Calculated properties

[PET-OMat-S+D3(BJ) (machine-learned potential)] CuPt-ordered In2PAs (R3m): lowest optical phonon frequency at Γ (imaginary shown as negative) = 43.55 cm⁻¹
[PBE+D3(BJ)] PtNiO4 (No. 12), -1% biaxial strain in the (100) plane: maximum first-shell O–neighbour separation r_max = 2.017 Å, relative change in the (100) interplanar spacing = 0.915 %
[GGA-PBE] HfWTi2O8 (P-4m2), +3% biaxial strain in the (110) plane, other dimensions held (remark: doubtful): density of states within about 0.4 eV of the Fermi energy = 0.450 states/eV per atom, spin polarization around the Fermi energy = 55.43 %
[GGA-PBE] Bi2FeAlO6 (No. 123), at 12 GPa (remark: doubtful): total magnetic moment per atom = 0.24 μ_B/atom
[GGA-PBEsol] HfSnO4 (No. 115): hole eff. mass (directional harmonic avg.) = 1.721 m₀
[GGA-PBEsol] CdZnSnO4 (No. 74), +1.6% biaxial strain in the (010) plane: atomic volume = 13.1 Å³ per atom
[SevenNet-l3i5 (machine-learned potential)] MgZnBr4 (No. 65): atomic volume = 28.0 Å³ per atom
[DFT-LDA] Rb2S3 (No. 36), -0.5% biaxial strain in the (100) plane (remark: doubtful: the differences between the cells may be largely numerical noise or rounding): electron band mass = 0.62 m₀
[GW (G0W0@PBE)] wurtzite ZnO (P63mc): computed band gap = 1.87 eV [experiment: band gap = 3.4 eV]
[PET-OMAD-S (machine-learned potential)] TaVN2 (No. 156) (remark: without LO-TO splitting): highest optical phonon frequency at Γ = 607 cm⁻¹
[r²SCAN] Na4AgF3Br2 (Immm): electron band mass = 0.57 m₀
[GGA-PBEsol] fcc Pt: atomic volume = 15.0 Å³ per atom [experiment: volume = 15.08 Å³/atom (diffraction)]
[GGA-PBEsol] TiGaO3 (No. 161): density = 5.394 g/cm³, ⟨d_NN⟩ = 1.944 Å, lattice constant a = 5.094 Å, unit cell dimension c = 13.61 Å, mean Ga-site bond distance (CN = 6) = 2.040 Å
[DFT-LDA] SnSiGe2 (P3m1), at 3 GPa: atomic volume = 22.8 Å³ per atom
[DFT-LDA] GeBiInTe4, freestanding sheet, -0.5% biaxial strain in its plane (remark: doubtful: the k-points may have missed a band edge, or a crossing of bands): hole eff. mass (directional harmonic avg.) = 0.282 m₀
[GGA-PBE] GdH3O3 (P63/m), +1% biaxial strain in the (0001) plane: lattice constant a = 6.479 Å, unit cell dimension c = 3.597 Å, density = 5.289 g/cm³, ⟨d_NN⟩ = 1.186 Å, minimum first-shell coordination distance d_min of Gd = 2.460 Å, maximum first-shell Gd–neighbour separation r_max = 2.812 Å [experiment: unstrained GdH3O3 (P63/m): density = 5.56 g/cm³; unstrained GdH3O3 (hexagonal, P63/m): a = 6.3, c = 3.61 Å]
[GGA-PBE] AuCuSn2 (No. 164), +1.5% uniaxial strain along [1-100]: lattice constant a = 4.340 Å, unit cell dimension c = 5.340 Å, density = 9.616 g/cm³, ⟨d_NN⟩ = 2.719 Å, minimum first-shell coordination distance d_min of Sn = 2.768 Å, maximum first-shell Sn–neighbour separation r_max = 2.884 Å [experiment: unstrained AuCuSn2 (P-3m1): a = 4.26, c = 5.269 Å (single crystal, X-ray diffraction)]
[GGA-PBEsol] Ni2Ge (No. 194): ΔH_f = -0.34 eV/atom [experiment: Ni2Ge (Pnma): formation enthalpy = -110.1 kJ/mol]
[AM05] cubic HfO2 (Fm-3m) (remark: doubtful): electron band mass = 0.84 m₀
[PET-OMat-S (machine-learned potential)] FeGa3 (No. 136), +2.4% biaxial strain in the (001) plane: strain energy = 9.845 meV per atom, average of the two in-plane principal stresses (tension taken as positive) = 3.996 GPa
[PBE+D3(BJ)] Cd2Mg2S3Te (No. 156): atomic volume = 25.8 Å³ per atom
[WC] layered hexagonal AlN: computed lowest direct bandgap = 3.556 eV [experiment: AlN (F-43m): smallest direct gap = 5.93 eV (film, spectroscopic ellipsometry)]
[GGA-PBEsol] TlInS2-II, +4.5% shear strain between [0001] and [11-20]: computed lowest direct bandgap = 0.981 eV [experiment: unstrained TlInS2 (layered, C2/c): smallest direct gap = 2.58 eV (10 K, absorption and reflection spectroscopy)]
[r²SCAN] WMoO6 (P4cc), -2.25% biaxial strain in the (001) plane, other dimensions held: computed band gap = 1.31 eV
[PBE+D3(BJ)] Fe3SeTe2 (No. 99), +3% uniaxial strain along [100], other dimensions held: density of states within about 0.4 eV of the Fermi energy = 0.763 states/eV per atom, spin polarization around the Fermi energy = 7.68 %, largest local spin magnetic moment μ_spin = 2.053 μ_B, strain energy = 5.724 meV per atom, uniaxial stress (tension positive) = 3.108 GPa
[GGA-PBEsol] Sn2SiGeO8 (No. 1), -1.6% biaxial strain in the (010) plane: computed lowest direct bandgap = 2.650 eV
[GGA-PBEsol] Ag12Sn3Sb (Pmm2), -4.5% uniaxial strain along [100]: density of states within about 0.4 eV of the Fermi energy = 0.250 states/eV per atom, strain energy = 11.74 meV per atom, uniaxial stress (tension positive) = -4.536 GPa
[PBE+D3(BJ)] 3R-WS2 (No. 160), at 1.5 GPa: change in cell volume = -2.603 %
[PBE+D3(BJ)] rocksalt LuS (No. 225), -3% biaxial strain in the (110) plane (remark: doubtful: the k-mesh, or the interpolation on it, may be too coarse): density of states within about 0.2 eV of the Fermi energy = 0.372 states/eV per atom, ⟨v_F⟩ = 9.850 10⁵ m/s
[GFN1-xTB (tight binding)] Ga4PAs2Sb (No. 38), -1% uniaxial strain along [010]: atomic volume = 24.7 Å³ per atom
[SevenNet-l3i5 (machine-learned potential)] AuCu3-type ScIn3 (No. 221): compression modulus = 58 GPa
[GGA-PBE] BaSrTi2O6 (P4/mmm), P4/mmm order with 67% unlike pairs (remark: doubtful: the cells may differ in a second way, such as a distortion that only some of them made, so their differences needn't come from the stated change): energy per atom referenced to the I4mm atomic arrangement = 2.194 meV per atom